lead chloride (P2$_1$/m, #11), biaxially strained by +1.5% in the (100) plane, cell otherwise fixed; DSH; computed E$_{gap}$: 5.36 eV; vs experimental value: PbCl2 (Pnma): band gap = 4.86 eV (probably a direct gap, at an unstated temperature, from optical spectra, on microcrystals embedded in NaCl)
Nb$_5$Mo$_3$ (P4/mmm, #123); OFR2; computed E$_{gap}$: 0.00 eV
HgScOSe (C2/m, #12); DFT (r2SCAN); computed E$_{gap}$: 1.13 eV
BaZrAg (P4/nmm, #129); HISS+SOC; computed E$_{gap}$: 0.00 eV